DFT results

Compound  Space group  System  Method  Result  experimental value
AlGaSb$_2$  R3m, #160  Cd atom occupying an Al lattice site, 1 in 7  PET-OMat-S (machine-learned potential)  substitution energy 0.50 eV  -
GeO$_8$SiSn$_2$  Cmmm, #65  Al atom occupying a Sn lattice site, 1 in 4  SevenNet-l3i5 (machine-learned potential)  substitution energy -2.60 eV  -
Cu$_5$Zn  P$\bar{3}$m1, #164  (10$\bar{1}$0)-oriented surface, 4.4 Å film  BLYP  work function 4.07 eV  -
AgCa  Cmcm, #63  -  PBE  lattice constant a 4.115 Å; lattice constant b 11.41 Å; lattice constant c 4.666 Å; density 4.484 g/cm³; mean distance to the nearest neighbour 3.048 Å; shortest distance between two atoms 2.895 Å  a = 4.058, b = 11.457, c = 4.654 Å (diffraction, on the paper's own axes)